First-principles data

CuSe2Cl (P21/c) / HISS+SOC / calculated band gap Eg 1.90 eV [measured: band gap = 1.45 eV]
Hf2CSb (R-3m), (11-20) surface, film 5.1 angstroms in thickness / r2SCAN / calculated band gap Eg 0.00 eV
HfRhGe (hafnium rhodium germanide) (P-62m), (10-10) surface, film 5.7 angstroms in thickness / HSE06 / calculated band gap Eg 0.00 eV
HfSi2 (hafnium silicide), (0001)-oriented film, ~11 Å thick, outermost Hf replaced by Nb / HSEsol / calculated band gap Eg 0.00 eV
CaLaSi2 (calcium lanthanum silicide) (Cmcm) / HSE06 / calculated band gap Eg 0.00 eV
Zr6GeSb2 (P-62m) / PBEsol / calculated band gap Eg 0.00 eV
β-USi2 (P6/mmm), (11-20) surface, film 6.0 angstroms in thickness / r2SCAN / calculated band gap Eg 0.00 eV
MgLu2TiO6 (magnesium lutetium titanium oxide) (P21/c) / HSE03 / calculated band gap Eg 4.83 eV
intermetallic HfZr4Ag (P4/mmm), (110) surface, film 6.6 angstroms in thickness / HSE06 / calculated band gap Eg 0.00 eV
FeNb2O6 (iron niobium oxide) (C2/m), (001) surface, film 11.9 angstroms in thickness / HISS / calculated band gap Eg 4.20 eV [measured: bulk FeNb2O6 (columbite, Pbcn): optical gap = 2.08 eV (Fe2+ to Nb5+ charge-transfer transition)]
NbV3O8 (niobium vanadium oxide) (Pm) / HSE06 (remark: doubtful) / calculated band gap Eg 0.46 eV
imiterite (Ag2HgS2), (010) surface, film 11.8 angstroms in thickness / r2SCAN+D3(BJ)-ATM / calculated band gap Eg 0.87 eV
intermetallic TiCu2, (10-10)-oriented film, ~7 Å thick, outermost Cu replaced by Co / r2SCAN (remark: doubtful) / calculated band gap Eg 0.00 eV
KRhSe2 (potassium rhodium selenide) (P-3m1), (10-10) surface, film 6.6 angstroms in thickness / evGW0@r2SCAN / calculated band gap Eg 1.58 eV
Cu2ZnI4 (copper zinc iodide) (I-42m), (101) surface, film 21.3 angstroms in thickness / sX-LDA / calculated band gap Eg 3.30 eV [measured: Cu2ZnI4 (I-42m): band gap = 3.1 eV (film, optical absorption)]
Mg3Y3IrPt2 (P-62m), (10-10) surface, 18.9 Å film / HSE06 / calculated band gap Eg 0.00 eV
BeAg2SnTe2S2 (C2) / r2SCANh / calculated band gap Eg 1.42 eV
intermetallic Mg2LaCd3 (Amm2) / SCAN / calculated band gap Eg 0.00 eV
intermetallic Hf2NbGa (P4/mmm), (110) surface, film 9.7 angstroms in thickness / HISS / calculated band gap Eg 0.00 eV
Sn4Hg2Se2STe3 (Pm) / HSE06 / calculated band gap Eg 0.89 eV
AlBiO4 (Cmmm), (100) surface, 6.5 Å film / r2SCAN / calculated band gap Eg 0.26 eV
intermetallic BaAg (Pnma), (010) surface, film 9.7 angstroms in thickness / SOGGA / calculated band gap Eg 0.00 eV
Sr2TaN3 (strontium tantalum nitride) (C2/c), (001) surface, film 6.2 angstroms in thickness / r2SCAN / calculated band gap Eg 1.84 eV
La5Lu3Si8O28 (P1) / r2SCAN / calculated band gap Eg 5.24 eV